DFT results

Within r²SCAN, Nb₃Ni₂ [No. 194] is found to have a volume per atom of 16 Å^3/atom.
Within HSE12s, omega-phase Ti is found to have a volume per atom of 17 Å^3/atom. Experimentally, Ti (P63/mmc) has a volume of 17.66 Å³/atom (diffraction).
Within PBEsol, MnFeCo₂Ni₄ [No. 25] (biaxial ε∥ = -1.5%, (001) plane) is found to have a volume per atom of 11 Å^3/atom.
Rh₂B₃ [No. 194] was studied in r2SCAN+rVV10, where its volume per atom equals 10 Å^3/atom.
Sb2InSn [P4/mmm] was studied in PBEsol+D3(BJ)-ATM+SOC, where its volume per atom equals 27 Å^3/atom.
Within PBEsol, ZrNbMn₂ [No. 141] (FM) is found to have a volume per atom of 15 Å^3/atom.
ordered Zn₀.₃₇₅Hg₀.₆₂₅S [No. 6] was studied in HSE06, where its volume per atom equals 24 Å^3/atom.
Within EAM (force field), CoPtCu₅ [No. 8] (biaxial ε∥ = -1%, (001) plane) is found to have a volume per atom of 12 Å^3/atom.
Within rVV10, C₁₂H₁₂S₄ [No. 14] (under 0.5 GPa pressure) is found to have a volume per atom of 10 Å^3/atom. Experiment gives C12H12S4 (P21/c) at ambient pressure a volume of 10.66 Å³/atom (296 K, diffraction).
Within PET-MAD-S 1.6 (machine-learned potential), CdZnO2 [I41/amd] (at 5 GPa) is found to have a volume per atom of 11 Å^3/atom.
Within r²SCAN, ZrSnMoO₆ [No. 8] is found to have a volume per atom of 11 Å^3/atom.
SrCa2Te3 [P-3m1] was studied in SCAN, where its volume per atom equals 34 Å^3/atom.
Within PBEsol, FeAl₅ [No. 189] (FM) is found to have a volume per atom of 14 Å^3/atom.
HgSnSeTe [P4/mmm] was studied in LDA, where its volume per atom equals 26 Å^3/atom.
ordered Rb₁.₅Na₀.₅AuBi [No. 6] was studied in HSE06, where its volume per atom equals 37 Å^3/atom.
Within rVV10, C₁₂H₁₂Br₁₂ [No. 2] is found to have a volume per atom of 16 Å^3/atom.
Within SevenNet-l3i5+D3(BJ) (machine-learned potential), Cs2PdO2 [Immm] is found to have a volume per atom of 21 Å^3/atom.
Within PBEsol, rocksalt LaP is found to have a volume per atom of 27 Å^3/atom. In experiments on it, the volume is 27.34 Å³/atom (diffraction).
Within LAK, WGe₂ [No. 139] (biaxial ε∥ = +3.6%, (001) plane) is found to have a volume per atom of 16 Å^3/atom.
Within PET-MAD-S 1.6+D3(BJ) (machine-learned potential), C₂H₄Sb₄ [No. 9] (under 3 GPa pressure) is found to have a volume per atom of 16 Å^3/atom.
Within LDA, BaSr₄SnS₆ [No. 12] is found to have a volume per atom of 26 Å^3/atom.
Within PET-OMAD-S+D3(BJ) (machine-learned potential), CaZnSiGeN₄ [No. 82] is found to have a volume per atom of 12 Å^3/atom.
Within PET-OMAD-S (machine-learned potential), IrRh6In [P4/mmm] is found to have a volume per atom of 14 Å^3/atom.
SnS₂ [No. 227] was studied in HSE06, where its volume per atom equals 24 Å^3/atom.